Simulation summary

Crystal, Symmetry, System, Method, Remark, Result, measured
Fe2Co2PtNi, Amm2, -, revPBE, -, density of states within about 0.2 eV of the Fermi level 0.819 states/eV per atom; spin polarisation near the Fermi level -59.25 %; largest spin moment on one atom 2.822 μB, -
Ge5Si9, R3m, -1.5% biaxial strain in the (0001) plane, Tersoff (force field), -, volume 20.4 Å³/atom, -
FePt2Li, P4/mmm, -, DFT (PBE), not the ground state, computed band gap 0.00 eV, -
bilayer strontium ruthenate, I4/mmm, +1% uniaxial strain along [100], DFT (PBE), -, net magnetic moment 0.34 μB/atom, -
LFP, Fdd2, -, PBE0, -, largest spin moment on one atom 3.694 μB, "LiFePO4 (olivine, Pnma): ordered moment = 3.93 μB (single crystal, for Fe, 10 K, single-crystal neutron diffraction)"
Hf2VWMn4, R-3m, -, DFT (PBEsol), -, formation energy -0.15 eV/atom, -
CsRbTiCl6, F-43m, -, WC, doubtful: it includes the strain energy of another functional's geometry, formation energy -1.89 eV/atom, -
LuHgSn, F-43m, -, DFT (PBEsol), -, elastic Debye temperature 51.84 K, -
SnWO5, I4mm, -, CHGNet 0.3.0 (machine-learned potential), -, volume 19.1 Å³/atom, -
MoNbCN, P4/mmm, -, SevenNet-l3i5 (machine-learned potential), -, lowest optical phonon at the zone centre (negative if imaginary) -131.4 cm⁻¹, -
RbCdCrF6, Imma, -, r2SCAN meta-GGA, -, net magnetic moment 0.00 μB/atom, -
Sr7CaHf8O24, Pm-3m, -, DFT (PBE), -, volume 14.1 Å³/atom, -